First-principles data

Compound  Symmetry  Case  Method  Remark  Result  measured
A15 IrNb3  -  -  HSE06 hybrid DFT  -  density of electronic states g(E) within roughly 0.4 eV on either side of the Fermi level 0.406 states/eV per atom  -
AlGaZr  Pnma, orthorhombic  neutral interstitial Zr, periodic cell with 24 atoms  MS1  -  density of electronic states g(E) within roughly 0.4 eV on either side of the Fermi level 0.431 states/eV per atom  -
Ba2HfOS3  Immm  Br substituting for S (next to 1 Hf), 1 in 15  r2SCAN meta-GGA  -  a 4.134 Å; cell length b 5.041 Å; unit cell dimension c 16.36 Å; ⟨dNN⟩ at the dopant site 2.988 Å; relative change in volume per atom 0.443 %  -
Pd5FeSb  P4/mmm, tetragonal  Os on the Fe site, sublattice concentration 1/4  DFT-LDA  doubtful  net magnetic moment of the simulation cell (spin only) 2.904 μ_B  -
Mn2As  F-43m  -  r2SCAN meta-GGA  doubtful  volume 15.3 Å³/atom  Mn2As (P4/nmm): volume 14.86 Å³/atom (diffraction)
TaTi3C  C2/m, monoclinic  -  r2SCAN+SOC  -  density of electronic states g(E) within roughly 0.4 eV on either side of the Fermi level 0.879 states/eV per atom  -
Zn6HfSc2 (10-10) surface  P6/mmm, hexagonal  6.4 Å thick film  HISS  -  density of electronic states g(E) within roughly 0.2 eV on either side of the Fermi level 0.665 states/eV per atom  -
Al3V2  C2/m, monoclinic  neutral vanadium antisite on the Al site (14-fold site), periodic cell with 30 atoms  r2SCAN meta-GGA  -  density of electronic states g(E) within roughly 0.4 eV on either side of the Fermi level 0.544 states/eV per atom  -
GaRh2YSi  P4/nmm, tetragonal  neutral interstitial Ga, 30-atom supercell, referenced to the pure elements  DFT (PBEsol)  -  E_f 2.00 eV  -
MnYb2Se4  I4_1/amd, tetragonal  Cr on the Mn site, sublattice concentration 1/4  SevenNet-l3i5 (machine-learned potential)  -  substitution energy -0.21 eV  -
Ga3RhLa4  Pmm2, orthorhombic  neutral Rh monovacancy, 32-atom supercell, referenced to the pure elements  r2SCAN+SOC  doubtful: it includes the strain energy of another functional's geometry  E_f 1.93 eV  -
Sr2AuIn3  Cm  -  r2SCAN meta-GGA  -  formation energy from the elements -0.66 eV per atom  -
Sc7As2Te2  Imm2, orthorhombic  -  r2SCAN meta-GGA  -  a 3.866 Å; cell length b 14.37 Å; unit cell dimension c 8.749 Å  -
YHBrI  P-6m2, hexagonal  Hf on the Y site (site 2 of 2), sublattice concentration 1/8  r2SCAN+rVV10  -  net magnetic moment of the simulation cell (spin only) 1 μ_B; largest single-site spin moment (m_max) 0.289 μ_B  -
AlGa2InAs4  I-4, tetragonal  neutral Al antisite on the In site, periodic cell with 32 atoms  DSH  -  theoretical widest band gap in the vicinity of the Fermi level 1.689 eV; theoretical E_LUMO − E_HOMO 1.689 eV  -
Ga3AlGe4Se4  Pm, monoclinic  -  r2SCAN+D3(BJ)  -  volume 24.1 Å³/atom  -